We ran DFT (LDA) on Ni2CoPd (space group P4/mmm) and found that its magnetic moment is 0.80 μB/atom.
When Mn2NiO3 (space group P-3m1) (-2.4% uniaxial strain along [0001], other dimensions held) is calculated with DFT (PBE) (remark: doubtful: the cells may differ in a second way, such as a distortion that only some of them made, so their differences needn't come from the stated change), the magnetic moment is 1.72 μB/atom.
We ran DFT (PBE) on CoCuNi$_{2}$ (space group P$\bar{6}$m2, #187) and found that its magnetic moment is 0.68 μB/atom.
When calcite-type chromium(III) borate (AFM, alternating (0001) planes) is calculated with PW91, the magnetic moment is 0.00 μB/atom.
We ran DFT (PBE) on Co$_{2}$Ga$_{9}$Sr (space group P6/mmm, #191) and found that its magnetic moment is 0.00 μB/atom.
We ran WC on Sr2TiRuO6 (space group P4/mbm) (+2% biaxial strain in the (001) plane) and found that its magnetic moment is 0.17 μB/atom.
When diiron phosphide (space group Fm$\bar{3}$m, #225) is calculated with DFT (PBE), the magnetic moment is 0.73 μB/atom. In experiments on Fe2P (P-62m), the saturation moment per atom is 0.98 μB (single crystal, 4.2 K, magnetization along the principal axes).
We ran LDA (VWN) on monoclinic tin rhenium selenide (SnReSe$_4$) (space group P2/m, #10) and found that its magnetic moment is 0.00 μB/atom.
When NiZn5O6 (space group P3m1) (-1% biaxial strain in the (0001) plane) is calculated with DFT (PBEsol) (remark: doubtful), the magnetic moment is 0.17 μB/atom.
We ran DFT (PBE) on B$_{2}$FeNi (space group I$\bar{4}$m2, #119) (-4.5% (110) biaxial strain) and found that its magnetic moment is 0.22 μB/atom.
We ran WC on manganese aluminum boride MAB phase and found that its magnetic moment is 0.13 μB/atom.
We ran DFT (PBEsol) on Fe6CoNi (space group P4/mmm) and found that its magnetic moment is 2.17 μB/atom.
We ran DFT (PBEsol) on CoFe$_{4}$ (space group P$\bar{1}$, #2) (constrained to the CoCu$_{4}$ lattice) (remark: doubtful) and found that its magnetic moment is 1.83 μB/atom.
When FeCu3 (space group P4/mmm) is calculated with DFT (PBE), the magnetic moment is 0.67 μB/atom.
We ran DFT (r2SCAN) on Co$_{4}$Fe$_{3}$Ni$_{2}$Si$_{3}$ (space group P$\bar{3}$m1, #164) and found that its magnetic moment is 1.28 μB/atom.
We ran DFT (PBEsol) on Al$_{2}$CoIr (space group P4/mmm, #123) (+2.4% strain along [100], no Poisson relaxation) and found that its magnetic moment is 0.06 μB/atom.
When an ultrathin sheet of HfZrMoSe$_6$ is calculated with hybrid DFT (HSE06) (remark: doubtful: the k-mesh, or the interpolation on it, may be too coarse), the magnetic moment is 0.25 μB/atom.
We ran DFT (PBEsol) on FeIn$_{2}$MnO$_{6}$ (space group P$\bar{6}$m2, #187) and found that its magnetic moment is 0.86 μB/atom.
When CoMn$_{2}$Ni (space group Pmmm, #47) (P = 4 GPa) is calculated with DFT (r2SCAN), the magnetic moment is 0.32 μB/atom.
We ran DFT (PBE) on TiVO4 (space group I-4m2) (started as I-4m2) and found that its magnetic moment is 0.17 μB/atom.
When La3Ni5SiO14 (space group P3) is calculated with DFT (r2SCAN), the magnetic moment is 0.30 μB/atom.
When MnO$_{6}$Zn$_{5}$ (space group Cm, #8) is calculated with DFT (PBE) (remark: not the ground state), the magnetic moment is 0.41 μB/atom.
When fcc Fe (space group Fm-3m) is calculated with DFT (r2SCAN) (remark: not the ground state), the magnetic moment is 2.83 μB/atom. When Fe (fcc, Fm-3m) is measured, the saturation moment per atom is 2.5 μB (film, metastable fcc, epitaxial, high-spin, lattice constant 3.65 A).
When CoRh (space group R$\bar{3}$m, #166) is calculated with rSCAN, the magnetic moment is 1.36 μB/atom.
We ran WC on KNdTe$_{2}$ (space group R$\bar{3}$m, #166) and found that its magnetic moment is 0.75 μB/atom.
When B2 platinum manganese (space group Pm$\bar{3}$m, #221) is calculated with r2SCAN+rVV10 (remark: not the ground state), the magnetic moment is 2.34 μB/atom.
When CoGe$_{2}$IrMn$_{2}$ (space group P$\bar{6}$m2, #187) (+1% (0001) biaxial strain) is calculated with DFT (PBEsol), the magnetic moment is 1.01 μB/atom.
When GdFeO3-type lanthanum vanadite is calculated with DFT (PBE), the magnetic moment is 0.40 μB/atom.
When BaCrMnO$_{4}$ (space group Pmn2$_{1}$, #31) is calculated with PBE+U, the magnetic moment is 0.00 μB/atom.
When Fe$_{5}$NiO$_{8}$ (space group R$\bar{3}$m, #166) (+1.5% (10$\bar{1}$0) biaxial strain) is calculated with DFT (PBE) (remark: not the ground state; doubtful), the magnetic moment is 0.71 μB/atom.
When KCoF3 (space group P4/mmm) (+1.6% uniaxial strain along [110], other dimensions held) is calculated with DFT (PBEsol), the magnetic moment is 0.00 μB/atom.
When AgBaF$_{6}$V (space group P$\bar{3}$1c, #163) is calculated with PBE+U, the magnetic moment is 0.22 μB/atom.